Simulation summary

| formula | symmetry | system | observed | method | remark | result |
|---|---|---|---|---|---|---|
| TiCo6Ge6 | No. 191 | biaxial ε∥ = -1%, (11-20) plane | - | DFT (PBEsol) | - | volume per atom 12.4 Å³/atom |
| CdSnO2 | No. 99 | - | - | SevenNet-l3i5 (machine-learned potential) | doubtful: it includes the strain energy of another functional's geometry | heat of formation -0.99 eV/atom |
| InAlP2 | No. 115 | +1% uniaxial deformation along [110], cell otherwise fixed | - | GFN1-xTB (tight binding) | without LO-TO splitting | ω_max(Γ) 359 cm⁻¹ |
| CdCu3O4 | No. 6 | biaxial ε∥ = +3.6%, (001) plane | - | DFT (PBEsol) | - | volume per atom 12.0 Å³/atom |
| Zr2Ti2NbN5 | Immm | +3% biaxial strain in the (100) plane | - | DFT (r2SCAN) | - | unit-cell edge length a 3.066 Å; b-axis length 4.574 Å; cell parameter along the c axis 16.10 Å; density 6.489 g/cc; average nearest-neighbor distance 2.197 Å; smallest first-neighbour distance of zirconium 2.227 Å |
| Ta3Nb3C4 | P3m1 | - | - | DFT (r2SCAN) | - | volume per atom 13.3 Å³/atom |
| MnFeTe2 | No. 164 | biaxial ε∥ = -1%, (0001) plane | - | DFT (PBE) | - | calculated bandgap 0.00 eV |
| NbW3Se8 | Pmm2 | - | - | GFN1-xTB (tight binding) | - | volume per atom 18.5 Å³/atom |
| SnZnS2 | No. 160 | biaxial ε∥ = -2.4%, (0001) plane | - | rev-vdW-DF2 | doubtful | cell parameter along the c axis 23.64 Å; out-of-plane strain normal to (0001) 1.701 % |
| Ge5As3 | No. 221 | - | - | DFT (PBE) | - | unit-cell edge length a 5.438 Å; density 6.071 g/cc; average nearest-neighbor distance 2.719 Å |
| In3GaTe2Se2 | P3m1 | +1.6% biaxial strain in the (0001) plane | - | r²SCAN+D3(BJ) | - | calculated direct gap Eg,dir 0.426 eV |
| α-Si3N4 | - | +2.4% uniaxial deformation along [0001], cell otherwise fixed | - | DFT (PBE) | - | harmonic mean of the directional hole effective masses 1.512 m₀; uniaxial stress (tension positive) 10.02 GPa |
| ZrHfN | No. 31 | - | - | DFT (PBE) | - | heat of formation -1.26 eV/atom |
| Tl2O | - | ultrathin sheet, biaxially strained in plane by +1.5% | - | PBE+SOC | - | conduction band minimum below the vacuum level 3.53 eV |
| Al2Se2ClBr | No. 25 | biaxial ε∥ = +2.4%, (001) plane | - | PBE+D3 | - | calculated bandgap 1.49 eV |
| Ni3Zn3GaSb | No. 38 | - | - | DFT (PBEsol) | - | heat of formation -0.08 eV/atom |
| CuSn2ZnO4 | No. 129 | - | - | PBE+D3(BJ) | doubtful | total magnetic moment per atom 0.04 μ_B/atom |
| SrGaAl2Si | P-3m1 | +1% uniaxial strain along [1-100] | - | r²SCAN+SOC | - | mean density of states in a window of roughly ±0.2 eV centred on EF 0.300 states/eV per atom |
| Pd3As | I-4 | - | - | DFT (r2SCAN) | - | mean density of states in a window of roughly ±0.4 eV centred on EF 0.413 states/eV per atom |
| InScO3 | No. 156 | - | - | DFT (LDA) | - | electron effective mass m* 0.35 m₀ |
| ZrPtGe2 | No. 31 | - | - | DFT (PBEsol) | - | unit-cell edge length a 4.074 Å; b-axis length 6.154 Å; cell parameter along the c axis 5.542 Å; density 10.32 g/cc; average nearest-neighbor distance 2.586 Å; smallest first-neighbour distance of zirconium 2.746 Å |
| Ba6SiGeO10 | No. 121 | - | - | HSE06@PBE | - | calculated bandgap 4.95 eV |
| GaPO4 | No. 20 | -0.8% uniaxial deformation along [010] | unstrained GaPO4 (C2221): volume 13.89 Å³/atom (diffraction) | DFT (PBEsol) | - | volume per atom 14.2 Å³/atom |
| CuGaS2 | No. 166 | - | - | SevenNet-l3i5 (machine-learned potential) | - | C11 130.2 GPa; C12 77.38 GPa; C13 64.36 GPa; C33 142.2 GPa; C44 -26.13 GPa |
| LaNi2Sn2 | No. 139 | at a pressure of 8 GPa | - | WC | - | mean density of states in a window of roughly ±0.2 eV centred on EF 0.774 states/eV per atom |
| B5P3As2 | No. 160 | +1.5% uniaxial deformation along [0001] | - | DFT (PBEsol) | - | frequency of the lowest Γ-point optical mode (negative values denote imaginary frequencies) 105.1 cm⁻¹; direction-averaged optical dielectric constant 9.605; directionally averaged long-wavelength refractive index 3.099; birefringence Δn (ne − no) 0.053 |
| FeSi | No. 221 | - | FeSi (cubic B20, P213): band gap 0.07 eV (single crystal, infrared reflectivity) | revPBE | - | calculated bandgap 0.00 eV |
| GaVC2 | No. 160 | - | - | PW91 | doubtful: it includes the strain energy of another functional's geometry | heat of formation 0.35 eV/atom |
| WSiC2 | No. 186 | biaxial ε∥ = -2%, (11-20) plane | - | DFT (PBEsol) | - | out-of-plane strain normal to (11-20) 1.542 % |
| Ag3AuCl4 | No. 215 | - | - | B3LYP | - | calculated bandgap 2.04 eV |
| CaMgCoF6 | P-31c | - | - | PBE+U | - | unit-cell edge length a 5.294 Å; cell parameter along the c axis 9.803 Å |
| B1 AlN | - | biaxial ε∥ = +1%, (111) plane | unstrained AlN (hexagonal, P63mc): static permittivity 8.9 (at 1 MHz) | DFT (PBEsol) | - | static dielectric constant ε0 19.4 |